Calculated properties

According to PBE, LaIr2 (space group Fd-3m, no. 227) ((001) biaxial strain, ε = -1.5%) has a strain-induced change in total energy of 6.454 meV atom⁻¹ and a mean in-plane stress σ∥ (positive = tensile) of -3.547 GPa. At the PBEsol level, ZrPt3Si3Ge (space group Pm, no. 6) ((001) biaxial strain, ε = +1%) shows a cell volume per atom of 15.9 Å^3/atom. According to MACE-MPA-0 (machine-learned potential), cooperite (platinum(II) sulfide) ((100) biaxial strain, ε = +1.5%) (remark: without LO-TO splitting) has a highest Γ-point phonon frequency of 376 cm⁻¹. As measured, Ba2Bi2O5 (P21/c) has a = 7.341, b = 7.579, c = 6.072 Å (synchrotron X-ray and neutron powder diffraction, on the paper's own axes). At the r2SCAN level, Ba2Bi2O5 (space group P21/c, no. 14) shows a cell parameter a of 7.415 Å, a b-axis length of 7.543 Å, a unit cell dimension c of 6.166 Å, a crystallographic density Dx of 7.569 g/cm3, a nearest-neighbor distance averaged over all atoms of 2.212 Å and a β (conventional cell) of 100.6 °. At the PBE level, Cs2AuInBr6 (space group P4/mmm) (on the lattice of Cs2AuInI6) (remark: doubtful) shows an average DOS within approximately ±0.2 eV of the Fermi level of 0.103 states/eV per atom. According to LDA, delta2-molybdenum mononitride ((0001)-plane biaxial strain: +1%, cell clamped out of plane) has an average DOS within approximately ±0.2 eV of the Fermi level of 0.473 states/eV per atom and a mean Fermi speed of 6.856 10⁵ m/s. Measurements on Ga (Cmce) find a volume of 19.59 Å³/atom (diffraction). According to SevenNet-l3i5 (machine-learned potential), gallium (space group Cmce, no. 64) has a cell volume per atom of 20.4 Å^3/atom. At the PBE level, a nanosheet of TaNb2Se6 shows an average DOS within approximately ±0.2 eV of the Fermi level of 0.643 states/eV per atom. As measured, Fe2PO5 (I41/amd) at ambient pressure has a volume of 11.13 Å³/atom (17 K, diffraction). At the SevenNet-l3i5 (machine-learned potential) level, β-Fe2PO5 (at p = 5 GPa) shows a cell volume per atom of 11.2 Å^3/atom. Experimentally, unstrained MgCr2O4 (Fd-3m) has a volume of 10.33 Å³/atom (diffraction). At the PET-OMat-S (machine-learned potential) level, spinel magnesium chromite (-1.6% [111] uniaxial strain) (remark: not the ground state) shows a cell volume per atom of 10.8 Å^3/atom. At the r2SCAN level, InAlSb2 (space group P3m1, no. 156) (uniaxial strain ∥ [11-20]: +2%, transverse dimensions constant) shows a nearest-neighbor distance averaged over all atoms of 2.730 Å, a minimum first-shell distance around In of 2.807 Å and a longest In–X distance (X = first-shell neighbor) of 2.852 Å. According to PBEsol, Ba3ZrTi2O9 (space group P4mm) (+3% uniaxial strain along [100]) has a cell volume per atom of 13.6 Å^3/atom.